DFT results

Compound & Space group & System & Functional & Remark & Cell volume per atom [Å³ per atom] & observed \\
\hline
tetragonal ordered Hf$_{1.5}$Ti$_{1.5}$Ru$_{2}$Ir & P4/mmm, no. 123 & - & PBEsol & - & 15.5 & - \\
rhombohedral LaTlSe$_{2}$ & R$\bar{3}$m, no. 166 & - & MACE-MPA-0 (machine-learned potential) & - & 33.1 & - \\
rhombohedral ordered SnCdSe$_{0.5}$Te$_{1.5}$ & R$\bar{3}$m, no. 166 & - & PET-OMAD-S (machine-learned potential) & - & 27.6 & - \\
tetragonal La$_{3}$Ni$_{2}$N$_{6}$ & I4/mmm, no. 139 & at 3 GPa & r²SCAN & - & 13.1 & - \\
tetragonal LaPb$_{2}$TaO$_{6}$ & I4/m, no. 87 & - & MACE-MPA-0 (machine-learned potential) & - & 15.7 & - \\
Co3Ni4 & I4/mmm & +1.6% uniaxial strain along [001] & PET-OMat-S (machine-learned potential) & - & 10.8 & - \\
ThSi2-type BaGe$_{2}$ & I4$_{1}$/amd, no. 141 & - & HSEsol & - & 27.0 & volume 27.76 Å³/atom (diffraction) \\
hexagonal Zr$_{5}$Al$_{4}$ & P6$_{3}$/mcm, no. 193 & - & PET-OMat-S (machine-learned potential) & - & 20.0 & - \\
Ta4Ni & I4/m & - & HSE06 & - & 16.7 & - \\
Ag2AlBSe4 & I-4 & - & PBEsol & - & 21.3 & - \\
Cs2CaMg2Te4 & C2/m & - & PET-OMat-S (machine-learned potential) & - & 39.2 & - \\
hexagonal diamond Si & P6$_{3}$/mmc, no. 194 & - & LDA & - & 19.6 & Si (Fd-3m): volume 20.02 Å³/atom (diffraction) \\
trigonal Cd$_{5}$SnS$_{5}$Se & P3m1, no. 156 & - & PBEsol & - & 20.8 & - \\
tetragonal LaScRh$_{2}$Te$_{2}$ & P$\bar{4}$m2, no. 115 & - & PET-OMat-S (machine-learned potential) & - & 23.4 & - \\
tetragonal Mg$_{2}$GeO$_{4}$ & I$\bar{4}$2d, no. 122 & -3% biaxial strain in the (001) plane & PBEsol & - & 11.8 & unstrained Mg2GeO4 (Fd-3m): volume 10.01 Å³/atom (diffraction) \\
LiNbO3-type ZnSnO3 & R3c & +2.4% uniaxial strain along [1-100] & PET-OMat-S (machine-learned potential) & - & 11.9 & - \\
YZn4Ga & Cmmm & - & PET-OMat-S (machine-learned potential) & - & 17.5 & - \\
monoclinic SrSO$_{3}$ & P2$_{1}$/m, no. 11 & - & PBEsol & - & 13.9 & - \\
Co2NiCuAl4 & Amm2 & - & PET-OMat-S (machine-learned potential) & - & 12.1 & - \\
tetragonal VNi$_{2}$Al & P4/mmm, no. 123 & +2% biaxial strain in the (001) plane & HISS & - & 11.7 & - \\
hexagonal Pt$_{2}$In & P6$_{3}$/mmc, no. 194 & at 10 GPa & r²SCAN & - & 16.1 & - \\
W5S6 & P-31c & - & PBEsol & - & 14.9 & - \\
cubic TaNi$_{7}$ & Fm$\bar{3}$m, no. 225 & +1.5% uniaxial strain along [110] & EAM (force field) & - & 11.5 & - \\
monoclinic ordered InGaS$_{2.5}$Se$_{0.5}$ & C2, no. 5 & - & HSE06 & doubtful: the cell isn't fully relaxed & 20.6 & - \\
Y3P2Bi & P-3m1 & - & PBEsol & - & 24.4 & - \\
trigonal TlZnSbBr$_{6}$ & P312, no. 149 & - & PBEsol & - & 33.3 & - \\
rhombohedral WCo$_{4}$NiSi$_{9}$ & R3m, no. 160 & -3.6% uniaxial strain along [1-100] & MACE-MPA-0 (machine-learned potential) & - & 13.2 & - \\
orthorhombic C$_{2}$H$_{6}$Cl$_{5}$TaTe & Cmc2$_{1}$, no. 36 & - & HSE06+D3 & - & 18.5 & volume 17.25 Å³/atom (100 K, diffraction) \\
tetragonal SbPS & P4/nmm, no. 129 & - & SCAN+rVV10 & - & 19.9 & - \\
CGe13Si2 & P3m1 & - & PBEsol & - & 21.2 & - \\
TlPbI3 & Pnma & - & PET-MAD-S 1.6 (machine-learned potential) & - & 41.7 & TlPbI3 (Cmcm): volume 40.81 Å³/atom (diffraction) \\
cubic Ba$_{2}$IrO$_{6}$ & Fm$\bar{3}$m, no. 225 & +4.5% biaxial strain in the (110) plane & r2SCAN+SOC & - & 16.0 & - \\